formula  symmetry  expt.  theory  volume [Å³/atom]
LaPd4CuZn2  R-3m  -  r2SCAN  16.9
AgTeO4  C2/c  -  r2SCAN  13.0
CaRuSn  P4/nmm  -  r2SCAN  23.7
Ca2Sn2S5  Cmc21  -  r²SCAN+rVV10  25.1
EuRuGa  P4/nmm  -  r2SCAN  22.1
Sc5InAl4  P4/mmm  -  r2SCAN  19.8
Sr5AgAu2  I4/mcm  -  r2SCAN  34.4
Sr2Mg3Au2  C2/m  -  r2SCAN  26.3
Mg2Hf3Zr2  Cmmm  -  r2SCAN  23.3
HgCdBr3  C2/m  -  r²SCAN+rVV10  29.2
Tl4PbPu3O12  Im-3m  -  r2SCAN  16.4
K6Co2O7  P21/c  -  r²SCAN+U  18.1
CaLaTe2  P4/mmm  -  r²SCAN+rVV10  32.9
C8H16N2O3  P-1  -  r²SCAN+rVV10  7.9
Fr2KYbF6  Fm-3m  -  r2SCAN  21.1
PdAlIrO6  P-31c  -  r2SCAN  10.0
manganese dioxide (MnO2)  P42/m  MnO2 (P42/mnm): volume = 9.25 Å³/atom (diffraction)  r²SCAN+U  13.9
Pt3GeSi2  P21/m  -  r2SCAN  15.5
Pd2AuZn6  P-62m  -  r2SCAN  14.7
Sr2AuIn2  C2/m  -  r2SCAN  30.3
La4InAl3  R-3m  -  r2SCAN  28.6
K2H2P2O6·H2O  P21/c  volume = 13.05 Å³/atom (100 K, diffraction)  r2SCAN  13.2
Y2Ni2Sb  P4/mbm  -  r2SCAN  19.8
CsMnPuCl6  P312  -  r²SCAN+U+rVV10  34.3